Sr2ZrGeO6 (Amm2)
functional: PBEsol
E_form: -2.82 eV atom⁻¹

trigonal NbSn2S4Se2 (P3m1)
functional: PBEsol
remark: doubtful: it includes the strain energy of another functional's geometry
E_form: -0.53 eV atom⁻¹

cubic La2CuHfS6 (Fm-3m)
functional: PBE
remark: doubtful: it includes the strain energy of another functional's geometry
E_form: -1.29 eV atom⁻¹

monoclinic RbK2Cr8O17 (Cm)
functional: PBE+U
E_form: -2.03 eV atom⁻¹

Pt3Fe3Co2 (P-4m2)
functional: r²SCAN
remark: doubtful: it includes the strain energy of another functional's geometry
E_form: -0.17 eV atom⁻¹

WCrP2Cl2 (P-6m2)
functional: PBEsol
remark: doubtful: it includes the strain energy of another functional's geometry
E_form: -0.03 eV atom⁻¹

BaAl2ZrO6 (P4/mmm)
functional: r²SCAN
E_form: -3.16 eV atom⁻¹

Sb2GaPAs2 (Imm2)
functional: PBE+D3(BJ)
E_form: 0.19 eV atom⁻¹

orthorhombic Ga2YN3 (Immm)
functional: PBE
E_form: -0.46 eV atom⁻¹

monoclinic Cs6TiCrO7 (Pc)
functional: PBE+U
E_form: -2.20 eV atom⁻¹

hexagonal ScV2N2Cl (P-6m2)
functional: LDA
remark: doubtful: it includes the strain energy of another functional's geometry
E_form: -1.42 eV atom⁻¹

hexagonal NbSTe (P-6m2)
functional: r²SCAN+rVV10
E_form: -0.83 eV atom⁻¹

monoclinic Pt3Pd4NiSi8 (Pm)
functional: WC
remark: doubtful: it includes the strain energy of another functional's geometry
E_form: -0.61 eV atom⁻¹

In2GaAl4Sb7 (Imm2)
functional: PBE
E_form: -0.14 eV atom⁻¹

hexagonal PtGe (P63/mmc)
functional: PBEsol
E_form: -0.46 eV atom⁻¹
experimental value: PtGe (Pnma): formation enthalpy = -0.47 eV per atom (by direct synthesis calorimetry)

MoWB8 (C2/m)
functional: PET-MAD-S 1.6 (machine-learned potential)
E_form: -0.19 eV atom⁻¹

orthorhombic PbSnS2 (Pmm2)
functional: MACE-MPA-0 (machine-learned potential)
E_form: -0.47 eV atom⁻¹

tetragonal Pb2ZrHfO6 (P4mm)
functional: PBEsol
E_form: -2.61 eV atom⁻¹

orthorhombic ZnSnO2 (Pmm2)
functional: PBE+D3(BJ)
E_form: -1.15 eV atom⁻¹

orthorhombic Ba2ScNbO6 (Pmm2)
functional: SevenNet-0 (machine-learned potential)
E_form: -3.07 eV atom⁻¹

trigonal Ga2AlPAs2 (P3m1)
functional: WC
E_form: -0.40 eV atom⁻¹

Ta3Mo5Si8 (Pmm2)
functional: PBE
E_form: -0.26 eV atom⁻¹

IrNi2CuAl2 (P-4m2)
functional: PBEsol
E_form: -0.10 eV atom⁻¹

β-Ge3N4
functional: PBE
remark: doubtful: it includes the strain energy of another functional's geometry
E_form: 0.07 eV atom⁻¹
experimental value: Ge3N4 (phase not stated): formation enthalpy = -15.7 kcal/mol (298 K)